DFT results

With LDA, we obtain for Ag2BaAs2 in I4/mmm, no. 139 a mean density of states in a window of roughly ±0.2 eV centred on E_F of 0.407 states/eV per atom. Calculations on Al5As3Se3 in Pmm2, no. 25 (at 1.5 GPa) with PBEsol yield an effective mass of electrons of 0.30 m_e. Calculations on Pd6MnTa in P4/mmm, no. 123 with HSE06 yield a formation enthalpy of -0.65 eV atom⁻¹. With r2SCAN+D3(BJ), we obtain for C4H3Cl2NS in P2_1/c, no. 14 (at 6 GPa) a direction-averaged hole mass m_h (harmonic mean) of 1.591 m_e. With r2SCAN, we obtain for MoScMg2O6 in C2/m, no. 12 a mean atomic volume of 11.0 Å³/atom. With AM05, we obtain for Pb2BaTe3 in P-3m1, no. 164 (+1% biaxial strain in the (0001) plane, other dimensions held) an effective mass of electrons of 0.18 m_e. Calculations on RhFeCaP2 in F222, no. 22 (F222 order) with r2SCAN-L (remark: doubtful: it includes the strain energy of another functional's geometry) yield a ΔE vs. I-4m2 order of -30.16 meV per atom. Calculations on MnFe5GeGa in Amm2, no. 38 (+1% uniaxial strain along [010]) with MACE-MPA-0 (machine-learned potential) yield an E(ε) − E(0) of 0.627 meV per atom and a stress along the uniaxial loading direction (positive for tension) of 1.619 GPa. Calculations on KBiSn2O6 in R3 with HSE06 yield a computed minimum direct band gap of 3.863 eV and a median energy of optical excitations of 8.925 eV. Calculations on TiS2 in P4_2/nmc, no. 137 with HSE06+D3(BJ) yield a computed VBM–CBM gap of 1.83 eV. Measurements on TiS2 (CdI2 type, P-3m1) find a band gap of 0.3 eV (single crystal). With PBEsol, we obtain for Nb2CdO6 in C2/m, no. 12 (-3.6% biaxial strain in the (001) plane, other dimensions held) a median energy of optical excitations of 7.490 eV, an E(ε) − E(0) of 34.30 meV per atom and an average in-plane stress (σ_xx + σ_yy)/2 (tensile > 0) of -11.99 GPa. Calculations on SnFe3 in P6_3/mmc, no. 194 with HSEsol (remark: doubtful) yield a mean atomic volume of 14.2 Å³/atom. As measured, it has a volume of 13.98 Å³/atom (diffraction).